| formula | space group | system | theory | volume per atom [A^3/atom] | observed |
|---|---|---|---|---|---|
| NiV15Si8O56 | R3 | - | r2SCAN | 13.5 | - |
| cubic F12 Pd4 Rb3 | Im-3m | - | r2SCAN+rVV10 | 15.7 | - |
| hexagonal Au1 Ga1 Mg1 | P-62m | - | r2SCAN+rVV10 | 17.4 | volume 17.62 Å³/atom (296 K, diffraction) |
| cubic Cr1 Rh3 | Pm-3m | - | r2SCAN | 13.6 | - |
| monoclinic Cl16 K8 Pb3 Zn1 | C2/m | - | r2SCAN+rVV10 | 29.4 | - |
| rhombohedral As2 Cu4 K1 | R-3m | - | r2SCAN | 17.8 | - |
| Ba3CrO6 | R-3 | - | PBEsol | 15.5 | - |
| palmierite-type Ba3V2O8 | - | - | r2SCAN | 15.9 | volume 15.70 Å³/atom (diffraction) |
| orthorhombic As3 Mg2 Rh3 | Immm | - | r2SCAN | 17.4 | - |
| Li7Nb12O24 | P-1 | - | r2SCAN | 10.9 | - |
| monoclinic Rh3 Sb2 Sr1 | C2/m | - | r2SCAN | 20.2 | - |
| tetragonal Cd1 Ga3 Sr1 | I-4m2 | - | r2SCAN+rVV10 | 21.8 | - |
| tetragonal Hf5 Mn1 Ru4 | P4/mmm | - | r2SCAN | 16.6 | - |
| triclinic Hg16 O1 Se24 Zn8 | P1 | NSP calculation | r2SCAN+rVV10 | 26.1 | - |
| tetragonal Au1 Ga2 Zr1 | P4/mmm | - | r2SCAN | 17.5 | - |
| orthorhombic Bi1 O6 Sr2 V1 | Cmc21 | - | r2SCAN | 16.6 | - |
| orthorhombic Ca3 Cr2 O7 | Cmc21 | - | r2SCAN | 11.2 | - |
| tetragonal Mn5 O13 Sr5 | P4/m | - | r2SCAN+U | 12.3 | volume 12.29 Å³/atom (293 K, diffraction) |
| triclinic Ag16 Al8 B7 Be1 F1 S31 | P1 | NSP calculation | B3LYP | 19.6 | - |
| rhombohedral Pt1 Si64 | R-3m | - | r2SCANh | 20.0 | - |
| ZrRhP | Pnma | - | r2SCAN | 15.3 | - |
| monoclinic Mg2 P1 Sb3 Sn2 | C2 | - | r2SCAN+rVV10 | 31.6 | - |
| hexagonal Mg | P63/mmc | NSP calculation | r2SCAN | 23.5 | - |
| Ta2P4O15 | P21 | - | r2SCAN | 14.0 | - |
| tetragonal N4 Na6 W1 | P42/nmc | - | r2SCAN | 14.4 | - |
| rhombohedral C1 O1 S1 | R3m | - | r2SCAN+rVV10 | 20.3 | - |
| cubic C1 Ga1 Mn3 | Pm-3m | - | r2SCAN | 12.6 | volume 11.83 Å³/atom (diffraction) |
| orthorhombic VPO4 | Cmcm | - | r2SCAN+U | 10.8 | volume 10.65 Å³/atom (diffraction) |
| tetragonal Ga4 Sb2 Se1 Sn1 | I-42m | - | HSE06 | 28.0 | - |
| tetragonal Ba1 La2 O5 Zn1 | I4/mcm | - | HSE06 | 15.3 | volume 15.38 Å³/atom (diffraction) |
| Rb2PtAs2 | Cmcm | - | r2SCAN+rVV10 | 29.9 | - |
| φ-AgIn2 | - | - | r2SCAN | 22.4 | volume 22.17 Å³/atom (diffraction) |